Simulation summary

Within BEEF-vdW, TiPd2In (Fm-3m) (remark: without LO-TO splitting) is found to have an ω$_{max}$(Γ) of 175 cm^-1.

Ga$_{2}$Hf (Cmcm) was studied in DFT (PBEsol) (remark: without LO-TO splitting), where its ω$_{max}$(Γ) equals 228 cm^-1.

Within DFT (PBEsol), NiPtCu8 (P4/m) (remark: without LO-TO splitting) is found to have an ω$_{max}$(Γ) of 255 cm^-1.

Within DFT (PBEsol), SnLiY$_{2}$ (P4/mmm) (remark: without LO-TO splitting) is found to have an ω$_{max}$(Γ) of 343 cm^-1.

When unstrained KNbO3 (orthorhombic perovskite, Amm2) is measured, the highest zone-centre phonon is 600 cm⁻¹ (ceramic, 300 K, Raman). KNbO3 (P4mm) (-2% uniaxial strain along [001]) was studied in SevenNet-l3i5 (machine-learned potential) (remark: without LO-TO splitting), where its ω$_{max}$(Γ) equals 588 cm^-1.

Rh$_{5}$Ag$_{2}$ (I4/mmm) (ε_[001] = +2%, uniaxial) was studied in DFT (PBEsol) (remark: without LO-TO splitting), where its ω$_{max}$(Γ) equals 233 cm^-1.

Within r2SCAN meta-GGA, PtNi2Si4 (R-3m) (at 6 GPa) (remark: without LO-TO splitting) is found to have an ω$_{max}$(Γ) of 408 cm^-1.

BTe (R-3m) was studied in rev-vdW-DF2 (remark: without LO-TO splitting), where its ω$_{max}$(Γ) equals 990 cm^-1.